Computed values

Within PET-MAD-S 1.6 (machine-learned potential), cubic BaF2 (C2/m starting geometry) is found to have a lattice thermal conductivity at 300 K, averaged over x, y and z of 8.718 W m-1 K-1 and a directionally averaged lattice thermal conductivity at 300 K without isotope scattering of 8.743 W m-1 K-1. Measurements on BaF2 (Fm-3m) find a thermal conductivity of 11.7 W/(m K). Cd5MgSTe5 (P3m1) was studied in r2SCAN meta-GGA (remark: doubtful), where its lattice thermal conductivity at 300 K, averaged over x, y and z equals 3.350 W m-1 K-1, its κ_ph(300 K) perpendicular to the c axis equals 3.755 W m-1 K-1 and its directionally averaged lattice thermal conductivity at 300 K without isotope scattering equals 3.390 W m-1 K-1. zincblende InP (sheared by +3.6% between the [110] and [001] axes) was studied in r2SCAN meta-GGA (remark: doubtful), where its lattice thermal conductivity at 300 K, averaged over x, y and z equals 65.08 W m-1 K-1 and its directionally averaged lattice thermal conductivity at 300 K without isotope scattering equals 65.70 W m-1 K-1. When unstrained InP (zincblende, F-43m) is measured, the thermal conductivity is 0.7 W/(cm K) (300 K). ZnSnP2 (P-4m2) (at 8 GPa) was studied in r2SCAN meta-GGA, where its lattice thermal conductivity at 300 K, averaged over x, y and z equals 57.05 W m-1 K-1, its κ_ph(300 K) perpendicular to the c axis equals 59.37 W m-1 K-1, its lattice thermal conductivity parallel to c (300 K) equals 52.40 W m-1 K-1 and its directionally averaged lattice thermal conductivity at 300 K without isotope scattering equals 69.91 W m-1 K-1. In experiments on ZnSnP2 (I-42d) at ambient pressure, the thermal conductivity is 4.2 W/(m K) (polycrystal, 300 K, flash thermal diffusivity). Within PET-OMat-S+D3(BJ) (machine-learned potential), CdS (R3m) is found to have a lattice thermal conductivity at 300 K, averaged over x, y and z of 10.13 W m-1 K-1, a κ_ph(300 K) perpendicular to the c axis of 10.39 W m-1 K-1 and a directionally averaged lattice thermal conductivity at 300 K without isotope scattering of 10.60 W m-1 K-1. Experimentally, CdS (P63mc) has a thermal conductivity of 20 W/(m K) (300 K, approximate). Experimentally, CdS (greenockite, P63mc) has a thermal conductivity of 14 W/(m K) (in the basal plane). 1T-HfSe2 (-3.6% biaxial strain parallel to (0001)) was studied in PET-OMat-S+D3(BJ) (machine-learned potential), where its lattice thermal conductivity at 300 K, averaged over x, y and z equals 8.842 W m-1 K-1, its κ_ph(300 K) perpendicular to the c axis equals 12.02 W m-1 K-1, its lattice thermal conductivity parallel to c (300 K) equals 2.478 W m-1 K-1 and its directionally averaged lattice thermal conductivity at 300 K without isotope scattering equals 8.997 W m-1 K-1. SrO (P63/mmc) was studied in r2SCAN meta-GGA, where its lattice thermal conductivity at 300 K, averaged over x, y and z equals 8.889 W m-1 K-1, its κ_ph(300 K) perpendicular to the c axis equals 8.507 W m-1 K-1, its lattice thermal conductivity parallel to c (300 K) equals 9.655 W m-1 K-1 and its directionally averaged lattice thermal conductivity at 300 K without isotope scattering equals 8.917 W m-1 K-1. In the lab, SrO (Fm-3m) shows a thermal conductivity of 10 W/(m K) (ceramic, 298 K) and a thermal conductivity of 10 W/(m K) (300 K). In the lab, SrO (rocksalt, Fm-3m) shows a thermal conductivity of 0.12 W/(cm K) (298 K). C (Fd-3m) (+1.5% shear strain between [110] and [001]) was studied in PET-OMAD-S (machine-learned potential), where its lattice thermal conductivity at 300 K, averaged over x, y and z equals 2050 W m-1 K-1 and its directionally averaged lattice thermal conductivity at 300 K without isotope scattering equals 2753 W m-1 K-1. In the lab, unstrained C (diamond, Fd-3m) shows a thermal conductivity of 2000 W/(m K) (type I). NaCl-type BaTe was studied in DFT (PBEsol), where its lattice thermal conductivity at 300 K, averaged over x, y and z equals 8.146 W m-1 K-1 and its directionally averaged lattice thermal conductivity at 300 K without isotope scattering equals 8.380 W m-1 K-1. B5N4P (I-4) (uniaxially strained by +1.6% along [001]) was studied in PET-OMat-S (machine-learned potential), where its lattice thermal conductivity at 300 K, averaged over x, y and z equals 161.0 W m-1 K-1, its κ_ph(300 K) perpendicular to the c axis equals 160.0 W m-1 K-1, its lattice thermal conductivity parallel to c (300 K) equals 163.0 W m-1 K-1 and its directionally averaged lattice thermal conductivity at 300 K without isotope scattering equals 183.0 W m-1 K-1. Within PET-OMAD-S (machine-learned potential), Li4SrP2 (R-3m) is found to have a lattice thermal conductivity at 300 K, averaged over x, y and z of 3.598 W m-1 K-1, a κ_ph(300 K) perpendicular to the c axis of 3.941 W m-1 K-1, a lattice thermal conductivity parallel to c (300 K) of 2.912 W m-1 K-1 and a directionally averaged lattice thermal conductivity at 300 K without isotope scattering of 3.649 W m-1 K-1. Mg2ZnO3 (I4/mmm) (at a pressure of 16 GPa) was studied in r2SCAN meta-GGA, where its lattice thermal conductivity at 300 K, averaged over x, y and z equals 39.79 W m-1 K-1, its κ_ph(300 K) perpendicular to the c axis equals 45.19 W m-1 K-1 and its directionally averaged lattice thermal conductivity at 300 K without isotope scattering equals 42.18 W m-1 K-1. KTaO3 (R-3) was studied in PET-OMat-S (machine-learned potential), where its lattice thermal conductivity at 300 K, averaged over x, y and z equals 3.605 W m-1 K-1, its κ_ph(300 K) perpendicular to the c axis equals 4.459 W m-1 K-1, its lattice thermal conductivity parallel to c (300 K) equals 1.899 W m-1 K-1 and its directionally averaged lattice thermal conductivity at 300 K without isotope scattering equals 3.610 W m-1 K-1. As measured, KTaO3 (Pm-3m) has a thermal conductivity of 13.1 W/(m K) (300 K). Within PET-OMat-S (machine-learned potential), h-MgO (P63/mmc) (at 8 GPa) is found to have a lattice thermal conductivity at 300 K, averaged over x, y and z of 89.84 W m-1 K-1, a κ_ph(300 K) perpendicular to the c axis of 63.60 W m-1 K-1, a lattice thermal conductivity parallel to c (300 K) of 142.3 W m-1 K-1 and a directionally averaged lattice thermal conductivity at 300 K without isotope scattering of 97.61 W m-1 K-1. When MgO (Fm-3m) at ambient pressure is measured, the thermal conductivity is 36 W/(m K) (filler material), the thermal conductivity is 37.7 W/(m K) (298 K) and the thermal conductivity is 42 W/(m K) (298 K). Within PET-OMat-S (machine-learned potential), CaO2 (Immm) (at a pressure of 2.5 GPa) is found to have a lattice thermal conductivity at 300 K, averaged over x, y and z of 12.05 W m-1 K-1 and a directionally averaged lattice thermal conductivity at 300 K without isotope scattering of 12.17 W m-1 K-1. MgSiO3 post-perovskite (uniaxially strained by +1% along [010]) was studied in PET-OMat-S+D3(BJ) (machine-learned potential), where its lattice thermal conductivity at 300 K, averaged over x, y and z equals 16.97 W m-1 K-1 and its directionally averaged lattice thermal conductivity at 300 K without isotope scattering equals 17.25 W m-1 K-1. Experimentally, unstrained MgSiO3 (enstatite, Pbca) has a thermal conductivity of 4.5 W/(m K) (298 K, average of literature measurements, mostly 20-35 C). Within PET-OMat-S (machine-learned potential), CuAu-I GaAlAs2 is found to have a lattice thermal conductivity at 300 K, averaged over x, y and z of 33.49 W m-1 K-1, a κ_ph(300 K) perpendicular to the c axis of 34.42 W m-1 K-1, a lattice thermal conductivity parallel to c (300 K) of 31.61 W m-1 K-1 and a directionally averaged lattice thermal conductivity at 300 K without isotope scattering of 34.00 W m-1 K-1. Experimentally, Al0.5Ga0.5As (alloy, F-43m) has a thermal conductivity of 11 W/(m K) (alloy). beta-HgS (F-43m) was studied in DFT (PBEsol), where its lattice thermal conductivity at 300 K, averaged over x, y and z equals 1.650 W m-1 K-1 and its directionally averaged lattice thermal conductivity at 300 K without isotope scattering equals 1.655 W m-1 K-1. Within DFT (PBEsol), InGaAl2Sb4 (P-42m) (remark: doubtful) is found to have a lattice thermal conductivity at 300 K, averaged over x, y and z of 16.18 W m-1 K-1, a κ_ph(300 K) perpendicular to the c axis of 16.31 W m-1 K-1, a lattice thermal conductivity parallel to c (300 K) of 15.92 W m-1 K-1 and a directionally averaged lattice thermal conductivity at 300 K without isotope scattering of 16.33 W m-1 K-1. NbFeSb (F-43m) (-1% biaxial strain in the (001) plane) was studied in PET-MAD-S 1.6 (machine-learned potential), where its lattice thermal conductivity at 300 K, averaged over x, y and z equals 29.18 W m-1 K-1, its κ_ph(300 K) perpendicular to the c axis equals 29.14 W m-1 K-1, its lattice thermal conductivity parallel to c (300 K) equals 29.27 W m-1 K-1 and its directionally averaged lattice thermal conductivity at 300 K without isotope scattering equals 29.49 W m-1 K-1. As measured, unstrained NbFeSb (F-43m) has a thermal conductivity of 14 W/(m K) (polycrystal, 295 K, laser flash) and a thermal conductivity of 17 W/(m K) (polycrystal, 295 K). Sr2STe (R-3m) was studied in PET-OMAD-S (machine-learned potential), where its lattice thermal conductivity at 300 K, averaged over x, y and z equals 3.907 W m-1 K-1, its κ_ph(300 K) perpendicular to the c axis equals 3.590 W m-1 K-1, its lattice thermal conductivity parallel to c (300 K) equals 4.541 W m-1 K-1 and its directionally averaged lattice thermal conductivity at 300 K without isotope scattering equals 3.963 W m-1 K-1. Within PET-MAD-S 1.6 (machine-learned potential), ZnCdO2 (P-4m2) is found to have a lattice thermal conductivity at 300 K, averaged over x, y and z of 20.40 W m-1 K-1, a κ_ph(300 K) perpendicular to the c axis of 23.30 W m-1 K-1, a lattice thermal conductivity parallel to c (300 K) of 14.61 W m-1 K-1 and a directionally averaged lattice thermal conductivity at 300 K without isotope scattering of 21.77 W m-1 K-1. GaAlN2 (R-3m) (uniaxially strained by +2.4% along [11-20]) was studied in PET-OMat-S (machine-learned potential), where its lattice thermal conductivity at 300 K, averaged over x, y and z equals 10.19 W m-1 K-1, its κ_ph(300 K) perpendicular to the c axis equals 10.42 W m-1 K-1, its lattice thermal conductivity parallel to c (300 K) equals 9.720 W m-1 K-1 and its directionally averaged lattice thermal conductivity at 300 K without isotope scattering equals 10.23 W m-1 K-1. half-Heusler TaFeSb (+0.8% biaxial strain parallel to (111)) was studied in PET-OMat-S (machine-learned potential), where its lattice thermal conductivity at 300 K, averaged over x, y and z equals 22.18 W m-1 K-1, its κ_ph(300 K) perpendicular to the c axis equals 22.11 W m-1 K-1, its lattice thermal conductivity parallel to c (300 K) equals 22.33 W m-1 K-1 and its directionally averaged lattice thermal conductivity at 300 K without isotope scattering equals 22.34 W m-1 K-1. In the lab, unstrained TaFeSb (F-43m) shows a thermal conductivity of 8.8 W/(m K) (polycrystal, 295 K, laser flash). CdCN2 (R-3m) (+3% biaxial strain parallel to (11-20)) was studied in DFT (PBEsol) (remark: doubtful: two programs disagree under PBEsol), where its lattice thermal conductivity at 300 K, averaged over x, y and z equals 4.012 W m-1 K-1, its κ_ph(300 K) perpendicular to the c axis equals 3.000 W m-1 K-1, its lattice thermal conductivity parallel to c (300 K) equals 6.036 W m-1 K-1 and its directionally averaged lattice thermal conductivity at 300 K without isotope scattering equals 4.027 W m-1 K-1. Mg2STe (I-42d) (at a pressure of 3 GPa) was studied in PET-OMAD-S+D3(BJ) (machine-learned potential), where its lattice thermal conductivity at 300 K, averaged over x, y and z equals 2.559 W m-1 K-1, its κ_ph(300 K) perpendicular to the c axis equals 2.654 W m-1 K-1, its lattice thermal conductivity parallel to c (300 K) equals 2.371 W m-1 K-1 and its directionally averaged lattice thermal conductivity at 300 K without isotope scattering equals 2.593 W m-1 K-1. Within PET-OMat-S (machine-learned potential), InAlS3 (R3c) (uniaxially strained by -4.5% along [0001]) is found to have a lattice thermal conductivity at 300 K, averaged over x, y and z of 3.226 W m-1 K-1, a κ_ph(300 K) perpendicular to the c axis of 2.885 W m-1 K-1, a lattice thermal conductivity parallel to c (300 K) of 3.909 W m-1 K-1 and a directionally averaged lattice thermal conductivity at 300 K without isotope scattering of 3.232 W m-1 K-1. Al2BP3 (I-4m2) was studied in PET-OMat-S (machine-learned potential), where its lattice thermal conductivity at 300 K, averaged over x, y and z equals 45.55 W m-1 K-1, its κ_ph(300 K) perpendicular to the c axis equals 49.24 W m-1 K-1 and its directionally averaged lattice thermal conductivity at 300 K without isotope scattering equals 45.91 W m-1 K-1. half-Heusler YNiSb was studied in PET-OMat-S (machine-learned potential), where its lattice thermal conductivity at 300 K, averaged over x, y and z equals 8.082 W m-1 K-1 and its directionally averaged lattice thermal conductivity at 300 K without isotope scattering equals 8.304 W m-1 K-1. In experiments on YNiSb (F-43m), the thermal conductivity is 2.3 W/(m K) (300 K, lattice part). Within PET-OMat-S (machine-learned potential), Ga2S3 (I4_1md) is found to have a lattice thermal conductivity at 300 K, averaged over x, y and z of 4.522 W m-1 K-1, a κ_ph(300 K) perpendicular to the c axis of 4.534 W m-1 K-1, a lattice thermal conductivity parallel to c (300 K) of 4.497 W m-1 K-1 and a directionally averaged lattice thermal conductivity at 300 K without isotope scattering of 4.557 W m-1 K-1. Within r2SCAN meta-GGA, NaLiNb2O4 (P-3m1) (1/1 SL) is found to have a lattice thermal conductivity at 300 K, averaged over x, y and z of 20.09 W m-1 K-1, a κ_ph(300 K) perpendicular to the c axis of 27.56 W m-1 K-1, a lattice thermal conductivity parallel to c (300 K) of 5.136 W m-1 K-1 and a directionally averaged lattice thermal conductivity at 300 K without isotope scattering of 20.25 W m-1 K-1. Within PET-OMat-S (machine-learned potential), Mg3ZnO4 (Pmm2) is found to have a lattice thermal conductivity at 300 K, averaged over x, y and z of 21.70 W m-1 K-1 and a directionally averaged lattice thermal conductivity at 300 K without isotope scattering of 22.35 W m-1 K-1.